First-principles data

r²SCAN+D4 predicts that InAlSSe in Pm (remark: doubtful: it includes the strain energy of another functional's geometry) has a heat of formation of -0.78 eV/atom. DFT (PBE) predicts that Ni3Ga2Sb2 in C2/m has a min. internuclear distance of 2.408 Å. PET-OMAD-S+D3(BJ) (machine-learned potential) gives Sr4SeS3 in Pm-3m a heat of formation of -2.31 eV/atom. DFT (r2SCAN) gives Sn3Ge2 in P4/mbm a cell volume per atom of 23.9 Å^3/atom. DFT (PBEsol) predicts that the (0 1 0) CoWP surface in Pnma (d_slab = 3.8 Å) (remark: doubtful: it includes the strain energy of another functional's geometry) has a γ_surf of 2.63 J/m2. DFT (PBEsol) gives the (0 1 0) NbVO5 surface in Cm (d_slab = 9.3 Å) an IP of 6.71 eV. PBEsol+D3(BJ) gives a sheet of CuGaBr4 in P2/m (1 layer) a computed direct gap E_g,dir of 0.337 eV. DFT-LDA predicts that MoPt2-type VNi2 has a cell volume per atom of 10.7 Å^3/atom. Experiment gives VNi2 (Immm) a volume of 11.57 Å³/atom (diffraction). DFT (PBEsol) gives the (100) surface of In2Al3P4As in Imm2 (6.0 Å film) an electron affinity of 4.96 eV. DFT (r2SCAN) gives a neutral Ta-on-Cu antisite in Ba2LaCu2TaO8 in P4/mmm (28-atom cell) an electronic density of states near the Fermi level (within about 0.4 eV) of 0.110 states/eV per atom. DFT-LDA gives TaNbP2 in Imm2 (subjected to +0.5% equibiaxial strain parallel to (010), a {100} plane of the underlying tetragonal lattice) a computed energy gap between occupied and unoccupied states of 0.000 eV. SevenNet-0 (machine-learned potential) gives the (0 0 1) bismuth disulfide surface in C2/m (d_slab = 13.2 Å) a γ_surf of 0.08 J/m2. DFT (PBE) predicts that the point defect Cu_i^0 in InGa2As3 in P3m1 (periodic cell with 24 atoms) has a maximum host-atom displacement of 0.150 Å. r²SCAN+D3(BJ) gives Sb3GaS4Te2 in Cm an effective mass of electrons of 0.35 m₀. HSE06@PBE predicts that a sheet of Hf4S3Se5 in Cm (2 layers) has a computed direct gap E_g,dir of 1.405 eV. r²SCAN+SOC gives the point defect Sb_Sn in SnSi3C2Ge2 in P3m1 (sublattice concentration 1/4) (remark: doubtful: it includes the strain energy of another functional's geometry) a substitution energy of 1.45 eV.